## YCr2Si2 (I4/mmm)
HSE results
theoretical band gap E_g: 0.00 eV

## orthorhombic V4Pd3Pt (No. 42), on the lattice of Ti4Pd3Pt
SOGGA results
total magnetic moment per atom: 0.23 μ_B/atom

## Ba3SrAu2O (Cmme)
optB88-vdW results
remark: doubtful: it includes the strain energy of another functional's geometry
formation energy from the elements: -1.34 eV atom⁻¹

## 1T-PdSe2 (No. 164), -2.4% uniaxial strain along [0001]
GGA-PBEsol results
average volume per atom: 19.0 Å³/atom
experiment: unstrained PdSe2 (Pbca): volume 21.20 Å³/atom (diffraction)

## cubic Fe5Al3 (No. 229), -1% biaxial strain in the (001) plane
GGA-PBEsol results
total magnetic moment per atom: 0.54 μ_B/atom

## monoclinic PbIBr2 (No. 12)
CAM-B3LYP results
theoretical minimum direct band gap: 3.980 eV

## monoclinic Co2Cu4Al5In3 (No. 5)
PET-OMat-S (machine-learned potential) results
G_Hill: 49.96 GPa
polycrystalline Young's modulus (Hill): 129.3 GPa
polycrystalline Poisson's ratio ν (Hill average): 0.294
polycrystalline longitudinal sound velocity: 5.136 km s⁻¹
polycrystalline shear wave velocity: 2.776 km s⁻¹
Debye temperature (elastic): 369.4 K

## cubic KNbO3 (No. 221)
GGA-PBEsol results
theoretical band gap E_g: 1.51 eV

## Sc8SeS5Te6 (Pm)
vdW-DF-cx results
D(E) averaged from about 0.4 eV below to about 0.4 eV above E_F: 0.165 states/eV per atom

## tetragonal In3Al2P5 (No. 123)
GFN1-xTB (tight binding) results
elastic stiffness c11: 119.8 GPa
elastic stiffness c12: 55.50 GPa
elastic stiffness c13: 10.30 GPa
elastic stiffness c33: 63.57 GPa
elastic stiffness c44: -12.97 GPa

## LaOBr (P4/nmm), on the lattice of YOBr
HSE06+D3 results
theoretical minimum direct band gap: 5.021 eV
m_h* (harmonic average over directions): 0.747 m_e
experiment: unstrained LaOBr (P4/nmm): band gap 5.35 eV (powder, diffuse reflectance)

## tetragonal Ti3Cu4 (No. 139)
LDA (VWN) results
D(E) averaged from about 0.2 eV below to about 0.2 eV above E_F: 0.630 states/eV per atom
largest atomic spin magnetic moment: 0.063 Bohr magnetons
experiment: ordered moment 0.17 μB (single crystal, for Ti, 5 K, single-crystal neutron diffraction)